Computed values

orthorhombic CdGa3Mg2Sc6 (Cmmm) was studied in HSE06 hybrid DFT, where its volume equals 21 Å³/atom.
tetragonal GeSiV (I4mm) was studied in PET-OMAD-S (machine-learned potential), where its shear modulus (Hill average) equals 114.8 GPa, its Young's modulus (Hill average) equals 277.3 GPa, its elastic constant C11 equals 239.8 GPa, its elastic constant C12 equals 143.4 GPa, its elastic constant C13 equals 81.41 GPa and its elastic constant C33 equals 332.3 GPa.
Within DFT (PBEsol), Al2GaAs3 (R3) is found to have a mean electron effective mass of 0.10 m_e.
Within MS-PBEl, orthorhombic AgSiY2 (Amm2) is found to have a volume of 24 Å³/atom.
cubic Cl6CsHfRb (F-43m) was studied in MACE-MPA-0 (machine-learned potential), where its bulk modulus equals 9 GPa.
CsLi2BiBr6 (R-3) was studied in SevenNet-0 (machine-learned potential), where its shear modulus (Hill average) equals 4.11 GPa, its Young's modulus (Hill average) equals 10.85 GPa, its elastic constant C11 equals 18.40 GPa, its elastic constant C12 equals 7.97 GPa, its elastic constant C13 equals 6.00 GPa and its elastic constant C33 equals 15.20 GPa.
Within r2SCAN+SOC, tetragonal Pt3RhZn4 (P4/mmm) (applied [100]–[001] shear of +4.5%) is found to have a calculated band gap of 0.0 eV.
tetragonal Al3As2CuTe2 (P-4m2) was studied in DFT (PBEsol), where its volume equals 25 Å³/atom.
Within HSE06+D3, triclinic selenium monosulfide (P1) ((010)-plane biaxial strain: +3%) is found to have a volume of 30 Å³/atom.
trigonal Cl6CsHgIn (P312) was studied in PET-MAD-S 1.6 (machine-learned potential), where its shear modulus (Hill average) equals 6.09 GPa, its Young's modulus (Hill average) equals 16.39 GPa, its elastic constant C11 equals 30.27 GPa, its elastic constant C12 equals 17.91 GPa, its elastic constant C13 equals 12.13 GPa and its elastic constant C33 equals 20.64 GPa.
Within HSE06 hybrid DFT, Ba4PI4Br (C2/m) (+1.6% biaxial strain in the (100) plane) is found to have a calculated band gap of 2.4 eV.
Within DFT-LDA, tetragonal Ag2RhTi (I4/mmm) is found to have a calculated band gap of 0.0 eV.
Within PBEsol+SOC, orthorhombic Au2V (Immm) (remark: not the ground state) is found to have a calculated band gap of 0.0 eV.
Within DFT-LDA, monoclinic BiSTe (C2/m) is found to have a formation energy of -0.3 eV/atom.
tetragonal Co2MnSn (P4/mmm) was studied in r2SCAN meta-GGA, where its net magnetic moment equals 1.3 μB/atom. Measurements on Co2MnSn (Fm-3m) find a saturation moment per atom of 1.27 μB (saturation magnetisation).
Within r2SCAN+rVV10, cubic AlFeNiTi (F-43m) is found to have a net magnetic moment of 0.3 μB/atom.
Sn3S5Se (P31m) (-0.75% biaxial strain in the (0001) plane) was studied in HLE17, where its calculated band gap equals 1.7 eV.
Within rSCAN, hexagonal-diamond germanium (P6_3/mmc) (under uniaxial strain of +1.5% in the [1-100] direction) is found to have a volume of 23 Å³/atom. In the lab, unstrained Ge (Fd-3m) shows a volume of 22.63 Å³/atom (diffraction).
rhombohedral ordered Ba0.5Sr0.5F (R-3m) ((0001)-plane biaxial strain: +1.5%) was studied in BLYP, where its volume equals 30 Å³/atom.
orthorhombic K2PtS2 (Cmc2_1) (under 1 GPa) was studied in DFT (PBEsol) (remark: without LO-TO splitting), where its highest zone-center phonon frequency equals 358 cm-1.
Within PET-MAD-S 1.6 (machine-learned potential), monoclinic Bi2LaPSbY3 (Pm) is found to have a volume of 30 Å³/atom.
Within HSE06 hybrid DFT, orthorhombic ordered Cd0.75Zn0.25Te0.75S0.25 (Pmm2) is found to have a formation energy of -0.6 eV/atom.
tetragonal Al5Ir4Ta (P4/mmm) was studied in DFT (PBEsol), where its lowest optical phonon at the zone centre (negative if imaginary) equals 63.56 cm⁻¹.
rhombohedral BaCuIr2 (R3m) (-3.6% biaxial strain parallel to (0001), zero out-of-plane strain) was studied in r2SCAN meta-GGA, where its mean distance to the nearest neighbour equals 2.628 Å, its shortest distance from Ir to its first shell of neighbours equals 2.432 Å and its longest distance from Ir to its first shell of neighbours equals 2.547 Å.
cubic MnRu2Sb (Fm-3m) was studied in r2SCAN+rVV10, where its formation energy equals -0.3 eV/atom.
Within DFT (PBEsol), monoclinic ordered CuBS0.5Te0.5Se (C2) (remark: doubtful) is found to have a mean electronic relative permittivity of 10.51 and a long-wavelength refractive index (mean over directions) of 3.241.
tetragonal Al6CuIr (P4/mmm) was studied in OFR2, where its density of states within about 0.2 eV of the Fermi level equals 0.367 states/eV per atom.
rhombohedral Bi2CaZr (R-3m) (under uniaxial strain of +1.2% in the [1-100] direction) was studied in r2SCAN meta-GGA, where its volume equals 30 Å³/atom.
Within DFT (PBEsol), cubic AgF6Te (Fm-3m) is found to have a volume of 20 Å³/atom.
Within DFT (PBEsol), orthorhombic FH3K2Mg (Immm) (+2% biaxial strain parallel to (001), zero out-of-plane strain) is found to have an energy relative to the unstrained cell of 2.873 meV/atom and a mean in-plane stress, positive in tension of 1.422 GPa.
TiW3CN3 (Amm2) was studied in DFT (PBEsol) (remark: without LO-TO splitting), where its highest zone-center phonon frequency equals 680 cm-1.
Within OFR2, hexagonal AuLaSn (P6_3mc) ((0001)-plane biaxial strain: +2%) is found to have an energy relative to the unstrained cell of 9.035 meV/atom and a mean in-plane stress, positive in tension of 2.766 GPa.